compound; symmetry; functional; formation enthalpy [eV atom⁻¹]; observed
chalcopyrite AgAlSe2; I-42d, tetragonal; DFT (LDA); -0.6; -
tetragonal TlCuSe2; I-42d, tetragonal; r2SCANh; -0.3; formation enthalpy -97.91 kJ/mol (298 K, EMF)
delta-NbN; -; BEEF-vdW; -0.9; NbN (phase not stated): formation enthalpy -236.4 kJ/mol (298.15 K)
L12 FePd3; Pm-3m, cubic; vdW-DF-cx; -0.1; formation enthalpy -63.99 kJ/mol (high-temperature direct synthesis calorimetry)
beta-alumina (NaAl11O17); -; vdW-DF2; -3.3; -
cubic CeRh3; Pm-3m, cubic; PET-OMATPES (a learned potential that was trained on r2SCAN), at its own relaxed structure and not DFT's; -0.7; -
trigonal SrMn2As2; P-3m1, trigonal; rev-vdW-DF2; -0.6; -
KDP-type NH6AsO4; -; PBE+D3; -0.9; formation enthalpy -251.47 kcal/mol (298 K)